Calculated properties

At the DFT (LDA) level, tetragonal PbSi3 (P-4m2) shows a cell volume per atom of 23.6 Å³/atom.
At the PET-OMAD-S (machine-learned potential) level, rhombohedral PbSe3TeZn3 (R3m) shows a cell volume per atom of 27.1 Å³/atom.
At the HSE12s level, MgHfPtZn (F-43m) (+1.5% biaxial strain in the (001) plane) shows a cell volume per atom of 17.2 Å³/atom.
At the vdW-DF3-opt1 level, cubic Ba2LaO6Pd (Fm-3m) shows a cell volume per atom of 15.5 Å³/atom.
According to hybrid DFT (HSE06), LaYGaGe (Amm2) has a cell volume per atom of 25.5 Å³/atom.
At the SevenNet-l3i5 (machine-learned potential) level, SrCaNb2N2O4 (I4mm) shows a cell volume per atom of 14.4 Å³/atom.
According to DFT (PBEsol), rhombohedral BaGePtSr (R3m) has a cell volume per atom of 34.9 Å³/atom.
At the WC level, orthorhombic AgAuO2 (Pmmm) shows a cell volume per atom of 14.8 Å³/atom.
According to HSEsol, hexagonal LaPtSn (P-6m2) has a cell volume per atom of 24.1 Å³/atom. Experimentally, LaPtSn (Pnma) has a volume of 23.63 Å³/atom (diffraction).
At the rVV10 level, InAl3Se4 (P63mc) shows a cell volume per atom of 26.8 Å³/atom.
According to DFT (r2SCAN), Zn3Al2Te6 (R3) has a cell volume per atom of 30.4 Å³/atom.
At the DFT (r2SCAN) level, orthorhombic GaIn2N4Y (Pmm2) shows a cell volume per atom of 15.0 Å³/atom.
At the PET-MAD-S 1.6 (machine-learned potential) level, B2PAs (P-4m2) (-1.2% uniaxial strain along [100]) shows a cell volume per atom of 12.5 Å³/atom.
At the HISS level, Pt2Ag (I4/mmm) shows a cell volume per atom of 15.8 Å³/atom.
According to hybrid DFT (HSE06), tetragonal PbTa2 (I4/mmm) (-1.2% biaxial strain in the (110) plane) has a cell volume per atom of 19.3 Å³/atom.
According to SevenNet-l3i5 (machine-learned potential), ZnHgTe2 (P3m1) (+1.5% biaxial strain in the (11-20) plane) has a cell volume per atom of 33.7 Å³/atom.
According to HSE06+D3, monoclinic ClI (P21/c) has a cell volume per atom of 44.8 Å³/atom.
According to PET-OMat-S (machine-learned potential), orthorhombic Ir5Mo (Cmmm) has a cell volume per atom of 14.6 Å³/atom.
At the hybrid DFT (HSE06) level, orthorhombic AlCoF5 (Immm) shows a cell volume per atom of 11.7 Å³/atom.
At the HSE06+D3(BJ) level, monoclinic F2H4P2Sn (C2/m) shows a cell volume per atom of 14.1 Å³/atom.
At the BLYP level, rhombohedral BaCuInZn (R3m) shows a cell volume per atom of 27.7 Å³/atom.
At the B3PW91 level, rhombohedral CdGaSbTe (R3m) (+2.25% biaxial strain in the (0001) plane) shows a cell volume per atom of 33.2 Å³/atom.
According to N12, rhombohedral AuSbSe2 (R-3m) has a cell volume per atom of 30.3 Å³/atom.
At the HISS level, In3Ga2Al2As7 (I-4m2) shows a cell volume per atom of 24.7 Å³/atom.
According to DFT (LDA), cubic GaIrMgZr (F-43m) has a cell volume per atom of 15.8 Å³/atom.
According to DFT (r2SCAN), tetragonal BiCuOSe (P4/nmm) has a cell volume per atom of 17.3 Å³/atom.
According to DFT (PBEsol), hexagonal BCRb (P63/mmc) has a cell volume per atom of 12.5 Å³/atom.
At the MS0 level, Sr2YAgSe4 (P2/m) shows a cell volume per atom of 27.6 Å³/atom.
At the SCAN0 level, monoclinic BeCdS2SeZn (P21) shows a cell volume per atom of 19.9 Å³/atom.
At the DFT (r2SCAN) level, tetragonal AgAl5Ti (P4/mmm) shows a cell volume per atom of 16.9 Å³/atom.
At the PET-MAD-S 1.6 (machine-learned potential) level, cubic AlCu4Ti (F-43m) shows a cell volume per atom of 13.0 Å³/atom.
At the rVV10 level, tetragonal ordered ZrTe0.75Se0.25 (I4mm) shows a cell volume per atom of 25.4 Å³/atom.